## H3Cu2O3Cl [R-3m]
r2SCAN meta-GGA results
cell length a: 6.899 Å
lattice parameter c: 13.75 Å
density ρ: 3.753 g/cm³
mean nearest-neighbour distance: 1.330 Å
minimum first-shell coordination distance d_min of Cu: 1.962 Å
longest Cu–X distance (X = first-shell neighbor): 2.105 Å
expt.: a = 6.827, c = 14.041 Å (diffraction), density = 3.74 g/cm³ (paratacamite)

## VFeB8 [P2/m]
GGA-PBEsol results
density ρ: 4.376 g/cm³
mean nearest-neighbour distance: 1.792 Å
cell length a: 4.640 Å
b: 2.923 Å
lattice parameter c: 5.408 Å
conventional unit cell angle β: 90.06 degrees

## monoclinic Al2In4P3Sb3 [Cm], uniaxial [100] strain of +2.4%
r2SCAN meta-GGA results
longest P–X distance (X = first-shell neighbor): 2.610 Å
mean lateral strain ε_lat: -0.639 %

## orthorhombic ordered Mg0.4Cd0.2Zn0.4Se [Imm2]
r2SCAN meta-GGA results
hole effective mass (harmonic mean over directions): 0.477 m0

## CuPt-ordered Ga0.5Al0.5As
DFT-LDA results
volume per atom: 22.3 Å^3/atom

## Ge5Si [Imm2], -2% uniaxial strain along [100]
HSE06@PBE results
computed band gap: 0.71 eV

## Sc2Se2Te, isolated sheet
HSE06 hybrid DFT results
computed band gap: 1.23 eV

## orthorhombic ordered Ge1.5Si1.5C [Pmm2], under biaxial strain of +3.6% in the (001) plane
GGA-PBEsol results
remark: doubtful
strain energy Es: 21.43 meV atom⁻¹

## TiSSe, sheet, +2.4% biaxial strain in its plane
GGA-PBE results
mean nearest-neighbour distance: 2.487 Å
separation of the outermost nuclei along the surface normal: 2.891 Å
minimum first-shell coordination distance d_min of S: 2.430 Å
longest S–X distance (X = first-shell neighbor): 2.430 Å

## AlIn [P4/mmm]
GGA-PBEsol results
volume per atom: 21.1 Å^3/atom

## merenskyite (palladium ditelluride), uniaxial [1-100] strain of +2%, laterally clamped
GGA-PBEsol results
remark: without LO-TO splitting
highest-frequency Γ mode without LO–TO splitting: 180 cm-1

## B2 W0.5Mo0.5, initially CsCl-type
GGA-PBEsol results
volume per atom: 15.5 Å^3/atom

## trigonal C2HfSi2Sn [P3m1]
GGA-PBE results
remark: doubtful: it includes the strain energy of another functional's geometry
E_form: 0.43 eV per atom

## tetragonal zirconium(IV) oxide, under biaxial strain of -3.6% in the (001) plane
GGA-PBE results
strain energy Es: 52.77 meV atom⁻¹
⟨σ∥⟩ (tension positive): -21.23 GPa

## rutile titanium(IV) oxide, under biaxial strain of +3.6% in the (001) plane
GGA-PBEsol results
computed direct gap Eg,dir: 1.950 eV
expt.: unstrained TiO2 (rutile, P42/mnm): smallest direct gap = 3.2 eV

## orthorhombic ordered Sn0.5Ge0.5S [Pmc2_1]
GGA-PBE results
hole effective mass (harmonic mean over directions): 0.731 m0

## orthorhombic Bi2InO6Ti [Amm2]
r²SCAN+rVV10 results
density of states within about 0.2 eV of the Fermi energy: 0.322 states/eV per atom

## tetragonal CoCu2Ni [P4mm]
GGA-PBE results
total magnetic moment per atom: 0.51 μB/atom

## hexagonal K5NaSe3 [P-62m], 6 GPa
HSE06@PBE results
computed band gap: 1.98 eV

## rhombohedral C7NbTa6 [R-3m], 3 GPa
r2SCAN meta-GGA results
volumetric change: -0.878 %

## orthorhombic ordered In0.25Al0.75P0.5As0.5 [Pmm2], 1 GPa
GFN1-xTB (tight binding) results
volume per atom: 22.3 Å^3/atom

## AsSbSeTe2, isolated sheet
r2SCAN meta-GGA results
electron affinity: 4.18 eV

## trigonal Al2InP3 [P3m1], uniaxial [1-100] strain of +2%, laterally clamped
HSE06@PBE results
computed direct gap Eg,dir: 2.376 eV

## tetragonal Si3TiV4 [I4/mcm]
GGA-PBE results
remark: doubtful: the average over energy may be far from the value at the Fermi level itself, and can even change the other way
density of states within about 0.4 eV of the Fermi energy: 0.854 states/eV per atom